DFT results

The (001) surface of Na₂HgF₄ (C2/m) (10.2 Å thick) was studied in HSE06, where its electron affinity equals 3.4 eV.

The point defect Au(Zn) (site 1 of 2) in Cd₂Zn₃Se₅ (I4̄m2) (site fraction 1/9) was studied in r2SCAN+SOC (remark: doubtful: it includes the strain energy of another functional's geometry), where its substitution energy equals 2.5 eV.

CdZnSi₂As₄ (I4̄) was studied in vdW-DF3-opt2, where its electron effective mass equals 0.05 m_e.

The (010) surface of ScIn2GaN4 (Cm) (8.0 Å film) was studied in HSE06 (remark: doubtful: the k-mesh, or the interpolation on it, may be too coarse), where its calculated band gap equals 0.3 eV.

Within r2SCAN, Mo₂SeTe₃ (C2/m) (remark: doubtful: it includes the strain energy of another functional's geometry) is found to have a formation energy of -0.4 eV/atom.

Within HSE06, the point defect Al(B) in SrB₂PtO₆ (R3̄) (site fraction 1/8) is found to have a substitution energy of -0.2 eV.

Within HSEsol+SOC, a (001) film of MgScNi (thickness t ≈ 8 Å (ordered-cell indices), In substitution at the outermost Mg sites) is found to have a work function of 3.8 eV.

Within BEEF-vdW, a sheet of VOF2 (Imm2) (1 layer) is found to have a cleavage energy of 0.2 J/m2.

The point defect Zr(Ba) (14-fold site) in Ba₂Mg₃Si₄ (P1̄) (site fraction 1/8) was studied in PET-MAD-S 1.6 (machine-learned potential), where its substitution energy equals 2.1 eV.

AlTaO4 (P21) was studied in r2SCAN, where its volume equals 10 Å³/atom. In the lab, AlTaO4 (C2/m) shows a volume of 11.73 Å³/atom (diffraction).

Within r2SCAN+D3(BJ), a neutral C interstitial in TiTe (P4/nmm) (32-atom cell, Ti-rich) is found to have a formation energy of 1.8 eV.

Within HSE06, In₄GaTe₅ (Immm) is found to have a calculated band gap of 0.0 eV.

Within PBEsol, the (112̄0) surface of SrAgIn₂ (R3̄m) (4.7 Å thick) is found to have a work function of 3.8 eV.

The point defect P(O) in antiperovskite Ba₃SnO (Pm3̄m) (site fraction 1/8) was studied in BEEF-vdW (remark: doubtful), where its substitution energy equals 4.5 eV.

The point defect Au(W) in beta-WP₂ (doped with 12.5% gold) was studied in r2SCAN, where its lattice constant a equals 3.199 Å, its lattice constant b equals 11.32 Å, its lattice constant c equals 5.034 Å, its mean distance from the doped site to its 7 nearest neighbours equals 2.626 Å and its change in volume per atom equals 2.708 %.

Within LDA, Ta substituting for Nb in NbPd3Zn2 (P4/mmm) (1 in 4) is found to have a density of states within about 0.4 eV of the Fermi level of 0.417 states/eV per atom.